Calculated properties

formula & symmetry & system & theory & remark & result & measured \\
\hline
CuCaF$_{4}$ & No. 140 & - & r²SCAN+U & - & energy of formation -3.09 eV/atom & - \\
SiSeF8 & P-3 & - & r²SCAN+rVV10 & - & net moment 0.00 μB/atom & - \\
AgAlO2 & P6/mmm & - & r2SCAN & - & calculated least direct gap 1.34 eV & - \\
IrTaO5 & P21/c & - & r²SCAN+rVV10 & - & energy of formation -1.91 eV/atom & - \\
PtSc2O4 & P21/c & no spin & r2SCAN & - & calculated band gap 2.16 eV & - \\
ScSiTe3 & R-3 & - & diffusion Monte Carlo on cohesion (with LDA's fixed nodes, against r²SCAN+rVV10) & - & correction by diffusion Monte Carlo to the cohesive energy -0.19 eV per atom & - \\
SnIrMn$_{3}$ & No. 198 & - & r2SCAN & - & density 9.56 g/cm³; energy above competing phases 98 meV/atom; cohesive energy 4.21 eV/atom; states at Fermi level 0.39 per eV per atom & - \\
MnIrB & Amm2 & - & r2SCAN & - & bulk modulus 212 GPa & - \\
AuPdV & No. 59 & - & r2SCAN & - & volume 15.5 Å³/atom & - \\
SnPbBa & No. 11 & - & r²SCAN+rVV10 & - & net moment 0.00 μB/atom & - \\
Sr2Hf3S8 & C2/m & - & r²SCAN+rVV10 & - & density 4.90 g/cm³; energy above competing phases 33 meV/atom; cohesive energy 5.75 eV/atom & - \\
Ta$_{2}$Te$_{5}$ & No. 12 & - & r²SCAN+rVV10 & - & volume 27.2 Å³/atom & - \\
Na4ZnNiO3 & P4/mmm & - & r2SCAN & the magnetic order is undecided & largest atomic moment 1.30 μB; magnetisation 0.00 T; size of the spin polarisation at Fermi level 0.00 %; lead of parallel spins over the best other order -0.9 meV per magnetic atom & - \\
WVLiO$_{6}$ & No. 8 & - & r2SCAN & - & energy of formation -2.40 eV/atom & - \\
PtOF2 & Pbcn & - & r²SCAN+rVV10 & - & density 8.50 g/cm³; energy above competing phases 40 meV/atom; cohesive energy 3.81 eV/atom & - \\
NiBa$_{2}$SeO$_{6}$ & No. 186 & - & r²SCAN+U & - & bulk modulus 106 GPa & - \\
CdCuO$_{2}$ & No. 12 & - & r²SCANh & - & calculated band gap 1.67 eV & - \\
AlBO$_{3}$ & No. 12 & - & r2SCAN & - & volume 7.5 Å³/atom & AlBO3 (R-3c): volume 7.91 Å³/atom (diffraction) \\
RhVGe (101) surface & No. 62 & - & r2SCAN & - & surface energy 1.85 J/m2 & - \\
Mg2ScTi3S8 & R-3m & double counting: fixed, bands: r2scan, kelvin: 600 & r²SCAN+DMFT at 600 K with a fixed double counting, paramagnetic & - & paramagnet's gap by DMFT 0.0 eV; paramagnet's largest lasting local moment along one axis by DMFT 0.68 μB; largest instantaneous local moment along one axis by DMFT 1.51 μB & - \\
TiGaIn$_{3}$Fe$_{6}$MnO$_{18}$ & No. 34 & - & r²SCAN+U & - & magnetisation with spins free to turn 0.12 T; lead of the lowest order, collinear or not, over parallel spins 210 meV per magnetic atom & - \\
Rh$_{2}$CuO$_{4}$ & No. 141 & - & r²SCANh & - & calculated least direct gap 1.03 eV; density 7.38 g/cm³; energy above competing phases 17 meV/atom & - \\
InFeZnO$_{4}$ & No. 160 & - & r²SCAN+U & - & energy of formation -1.78 eV/atom & - \\
AlCrO3 & P321 & - & r²SCAN+U & - & volume 9.1 Å³/atom & - \\